First-principles data

Formula, Symmetry, System, Functional, Remark, Result, observed
La2Te, "Pnma, #62", -, r2SCAN+rVV10, -, volumetric mass density 6.58 g/cm3; E_compound − E_competing phases 52 meV atom⁻¹; E_coh 4.84 eV/atom; total DOS at the Fermi energy 0.65 per eV per atom, -
Ag2SnTe2S, "Cc, #9", -, DFT (r2SCAN), -, V/N 30.0 Å³/atom, -
Lu6WO12, R-3, -, r2SCAN+rVV10, -, lowest optical phonon frequency at Γ 83 cm^-1; highest Γ-point phonon frequency including LO–TO splitting 808 cm^-1, -
CaCu5-type LaCu5, P6/mmm, -, "phonons alone in r2SCAN, at 300 K", -, "electron MFP at 300 K (r²SCAN, incl. SOC correction if any) 5.1 nm; phonon contribution to the electrical resistivity at 300 K at the r2SCAN level, with any spin-orbit coupling (SOC) correction included 23.15 micro-ohm cm", -
V7Ir, "Im-3m, #229", -, DFT (r2SCAN), -, G-modulus 42 GPa; elastic modulus 118 GPa, -
CsO3, P21/c, -, hybrid DFT (HSE06), -, "theoretical smallest direct band-gap energy E_g,dir 3.38 eV; theoretical band gap including spin-orbit coupling 3.28 eV; volumetric mass density 3.45 g/cm3; E_compound − E_competing phases 78 meV atom⁻¹", -
Mg5Cd2In5, C2/m, -, DFT (r2SCAN), -, plasma energy ħω_p (r2SCAN) 6.86 eV; ρ(300 K) for 8 nm × 8 nm wire from r2SCAN 25.3 micro-ohm cm; r2SCAN electron-phonon resistivity at 77 K in the Ziman approximation 2.95 micro-ohm cm; Drude relaxation time at 300 K (r2SCAN) 7.4 fs; r2SCAN phonon-limited TCR at 300 K 0.345 % per K; ρ_max/ρ_min over crystal directions 1.28, -
Cd(C6H6PO2)Cl·H2O, "C2/c, #15", -, DD-r2SCANH with spin-orbit coupling, -, excess of the smallest direct bandgap over the fundamental bandgap at the DD-r2SCANH level 0.14 eV, -
AgCuInGaTe4, I-4, -, r2SCAN's bands fitted to HSE06's (with spin-orbit coupling), -, SOC-included HSE06 gap of the input bands 0.85 eV, -
CuV5O12, "C2, #5", -, r2SCAN+U, -, volumetric mass density 3.53 g/cm3; E_compound − E_competing phases 22 meV atom⁻¹, -
Mn2Co, "I4/mmm, #139", -, DFT (r2SCAN), -, G-modulus 94 GPa; elastic modulus 225 GPa, -
Ba5OS4(10-17) surface, "R-3m, #166", -, r2SCAN+rVV10, -, surface energy per unit area 0.49 J m-2, -
Ca2MnTiO6, "P21/c, #14", -, DFT (r2SCAN), -, net spin moment 0.00 Bohr magnetons per atom, -
Er2GaTe, "Cmcm, #63", -, Boltzmann equation in the hybrid HSE06, -, "relative coherence contribution to the lattice thermal conductivity at 300 K (BTE, HSE06) 2.00 %; HSE06-BTE average phonon linewidth normalized by frequency at 300 K 1.00 %", -
Fe9O10, "P-1, #2", -, "HSE06, on the structure from r2SCAN+U", -, high-frequency relative permittivity 5.72, -
ZrFeAl, "Amm2, #38", -, DFT (PBEsol), -, mean spin polarization of the phonon-limited electrical conductivity -2 %; max. current spin polarization P_max over all directions (e–ph scattering only) 11 %; absolute value of the average spin polarisation of the phonon-limited current 2 %; smallest principal value of the phonon-limited resistivity tensor at 300 K 111.46 micro-ohm cm, -
monoclinic strontium orthosilicate, -, -, DFT (r2SCAN), -, "lattice thermal conductivity κ_a at 300 K from r2SCAN BTE calculations 1.63 W/mK; phonon thermal conductivity along b at 300 K from r²SCAN Boltzmann transport calculations 2.28 W/mK; phonon thermal conductivity along the c axis at 300 K from r2SCAN Boltzmann transport calculations 1.58 W/mK; Λ_50 at 300 K (phonon BTE, r2SCAN) 13.8 nm; isotropic average of the lattice thermal conductivity tensor at 300 K without isotopic disorder (phonon Boltzmann equation, r2SCAN meta-GGA) 1.81 W/mK; r2SCAN BTE 4ph share of heat-carrying phonon scattering at T = 300 K 13.4 %", -
Sc2ZrCo9, R-3m, (0001) surface, DFT (r2SCAN), -, work function Φ 3.05 eV, -
MnCoAl2, P4/mmm, -, DFT (r2SCAN), -, volumetric mass density 5.63 g/cm3; E_compound − E_competing phases 20 meV atom⁻¹; E_coh 4.19 eV/atom; total DOS at the Fermi energy 0.33 per eV per atom, -
Ba2ZnP2, "Ibam, #72", -, r2SCAN+rVV10, -, theoretical band gap 0.85 eV, -
La2InTe, "Cmcm, #63", temperature: 300, "Boltzmann equation in PET-MAD, on a structure that the potential relaxed and DFT didn't", "without scattering by electrons; metallic, and in good metals electrons carry most of the heat; the lattice part leaves out scattering by electrons, so may be too high", "lattice contribution to the thermal conductivity along b at 300 K (Boltzmann transport, ML interatomic potential) 3.07 W/mK; c-axis phonon thermal conductivity κ_ph at T = 300 K (Boltzmann transport equation, MLFF) 8.42 W/mK", -
InSbSe4, P2/m, "temperature: 900, bands: hse06, doping: 20", "Boltzmann transport in two models of scattering (r2SCAN's bands fitted to HSE06's, with spin-orbit coupling)", -, dual-sign Seebeck coefficient at 900 K 0.0 uV/K, -
ZrPd2, "I4/mmm, #139", -, r2SCAN+rVV10, -, volumetric mass density 9.92 g/cm3; E_compound − E_competing phases 16 meV atom⁻¹; E_coh 5.74 eV/atom; total DOS at the Fermi energy 0.57 per eV per atom, -
CuNi3O6(2-11) surface, "P-1, #2", -, DFT (r2SCAN), -, surface energy per unit area 0.86 J m-2, -
calcite-type cadmium carbonate, -, -, "r2SCAN, of the electrons alone, at long wavelengths", -, optical birefringence 0.221; index of refraction (n) 1.769, "refractive index 1.605 (at 589 nm, along c, tabulated mineral optical data)"
Ag2GeSeS2, Cmc21, (010) surface, r2SCAN+rVV10, -, surface energy per unit area 0.37 J m-2, -
cesium silver bismuth chloride double perovskite, -, -, DFT (r2SCAN), -, G-modulus 10 GPa; elastic modulus 28 GPa, -
In2SnTe, "I-42d, #122", -, G0W0@HSE06 with spin-orbit coupling, -, signed inversion gap at the G0W0 level (negative when bands are inverted) 0.17 eV; energy margin of the class assignment at the G0W0 level 0.17 eV, -
Tb2Ni2In, "Cmmm, #65", -, "phonons alone in r2SCAN, at 300 K", -, "electron MFP at 300 K (r²SCAN, incl. SOC correction if any) 7.4 nm; phonon contribution to the electrical resistivity at 300 K at the r2SCAN level, with any spin-orbit coupling (SOC) correction included 20.09 micro-ohm cm", -
Ag3Au5, "Cmmm, #65", -, DFT (r2SCAN), -, G-modulus 25 GPa; elastic modulus 71 GPa, -
Rb4NaNb5O15, "Pm, #6", -, "r2SCANh, of the electrons alone, at long wavelengths", -, optical birefringence 0.227; index of refraction (n) 2.099, -
TlGdW2O8, "C2/c, #15", -, derived from displacements and Berry phases for the dielectric response (r2SCAN+U), -, average polar-mode frequency ⟨ω⟩ 98 cm^-1, -